Simulation summary

3R-silver gallium oxide, uniaxially strained by +2% along [11-20], zero transverse strain; PET-OMAD-S (machine-learned potential) (remark: without LO-TO splitting); top zone-centre optical mode 627 1/cm [experimental value: unstrained AgGaO2 (3-layer polytype, R-3m): highest zone-centre phonon = 674 cm⁻¹ (powder, Raman)]
LiZrSe2 [P-3m1], -1.5% uniaxial strain along [0001]; r²SCAN; mean strain normal to the load axis 0.250 %
Heusler GaFe2Ti; MACE-MPA-0 (machine-learned potential); E_f -0.37 eV per atom
tetragonal Ga4Mg [I4/m]; MACE-MPA-0 (machine-learned potential); E_f -0.07 eV per atom
cubic MoTa3 [Fm-3m]; HSEsol; average DOS within approximately ±0.2 eV of the Fermi level 0.889 states/eV per atom; avg. Fermi velocity v_F 7.134 10⁵ m/s
monoclinic SiSSe [C2/m], 3 GPa; TASK; computed lowest direct bandgap 3.698 eV
Al3As2Sb [Pmn21]; GGA-PBEsol; E_f -0.31 eV per atom
orthorhombic lead thiosilicate [Ama2]; HSE06; softest optical mode frequency at q = 0 (negative if unstable) 22.42 1/cm
orthorhombic AlBN2 [Pmc21], 2 GPa; WC; computed VBM–CBM gap 3.93 eV
orthorhombic PdPtTa2 [Cmmm], +1.5% biaxial (001) strain at constant perpendicular cell length; optB88-vdW; average DOS within approximately ±0.2 eV of the Fermi level 0.695 states/eV per atom; avg. Fermi velocity v_F 5.108 10⁵ m/s; average in-plane stress (tensile positive) 7.685 GPa
monoclinic CdZn3O2S2 [C2], biaxial ε_∥ = +2%, (001) plane; GGA-PBEsol (remark: doubtful); average ε_∞ 6.414; n_∞ (orientational average) 2.533
orthorhombic PbSr2GeO4 [Pmm2]; LDA (remark: doubtful: it includes the strain energy of another functional's geometry); ΔH_mix relative to SrGeO2 (Pmmn) and SrPbO2 (Pmmn) 0.365 meV/atom
rhombohedral GaP3 [R-3m]; HSEsol; computed VBM–CBM gap 0.00 eV
orthorhombic SrO3 [Aea2], 5 GPa; GGA-PBEsol; softest optical mode frequency at q = 0 (negative if unstable) 60.97 1/cm; average ε_∞ 3.213; n_∞ (orientational average) 1.792
HfTiN2S [I4mm], +0.5% biaxial strain in the (001) plane; GGA-PBEsol; mean atomic volume 18.1 Å³ per atom
cubic PtAgAs [F-43m]; N12; direction-averaged ρλ 10.43 10⁻¹⁶ Ω m²